Q: What does PBE+D3(BJ) give for the P_Ga^0 defect in Al2GaP3 (space group P3m1, no. 156) (24-atom supercell, referenced to the pure elements) (remark: doubtful: it includes the strain energy of another functional's geometry)?
A: The formation energy is 2.60 eV.

Task: estimate the PBE0 result for ZnTe (space group I-4m2) (under +1.2% of biaxial strain in the (001) plane).
Answer: computed width of the largest electronic gap close to E_F 2.505 eV and computed E_gap (HOMO-LUMO) 2.505 eV
When unstrained ZnTe (F-43m) is measured, the band gap is 2.3 eV (300 K).

Q: What does AM05 give for the P_C defect (site 1 of 2) in Ta2HfC3 (space group C2/m, no. 12) (1 out of 15) (remark: doubtful: it includes the strain energy of another functional's geometry)?
A: The substitution energy is 1.70 eV.

Task: estimate the GGA-PBEsol result for the (1 1 0) face of cubic InN (3.5-Å-thick slab).
Answer: ionization potential 5.51 eV

Task: estimate the PET-OMat-S (machine-learned potential) result for the (0 0 1) face of CoFe2 (space group Fmmm, no. 69) (6.0-Å-thick slab).
Answer: γ_surf 2.54 J m⁻²

Q: What does PBE+D3 give for a sheet of In3Ga3S2Se4 (space group Cm) (2 layers) (remark: doubtful)?
A: The ionization potential is 5.54 eV.

Task: estimate the revPBE result for the (100) surface of La2Sb (space group I4/mmm) (9.3 Å film).
Answer: E_vac − E_F 1.88 eV

Q: What does GGA-PBEsol give for Zn3Cd2O5 (space group I-4m2, no. 119)?
A: The unit-cell parameter a is 3.333 Å and the c-axis length is 24.05 Å.

Task: estimate the MS2 result for Ta2CAl (space group R-3m, no. 166).
Answer: computed energy band gap 0.00 eV
As measured, Ta2CAl (211 MAX phase, P63/mmc) has a band gap of 0 eV (a metal, no gap).

Task: estimate the HSE06@PBE result for InAgTe2 (space group I-42d, no. 122).
Answer: computed energy band gap 0.96 eV
Experiment gives InAgTe2 (I-42d) a band gap of 0.96 eV.

Task: estimate the HSE06@PBE result for a (11-20) surface slab of ZnMgSe2 (film thickness ~8 Å).
Answer: EA 3.32 eV

Q: What does r²SCAN give for the (11-20) face of Sn2GeSTe2 (space group P3m1, no. 156) (4.2-Å-thick slab)?
A: The EA is 3.74 eV.

Task: estimate the PET-OMAD-S (machine-learned potential) result for the (11-20) surface of HfZrN2 (space group P-6m2) (6.3 Å film).
Answer: γ_surf 2.48 J m⁻²

Task: estimate the r²SCAN result for Ni2CoSi6 (space group Immm, no. 71).
Answer: formation energy from the elements -0.42 eV per atom

Task: estimate the GGA-PBE result for the Pt_Ni defect in 1T-NiTe2 (space group P-3m1, no. 164) (1 out of 9) (remark: doubtful: it includes the strain energy of another functional's geometry).
Answer: substitution energy -0.37 eV

Q: What does PW91 give for the Sn_Ga defect in Ga2Y (space group P6/mmm, no. 191) (6.25% Sn doping)?
A: The electronic DOS in a window of about ±0.4 eV centered on the Fermi energy is 0.423 states/eV per atom.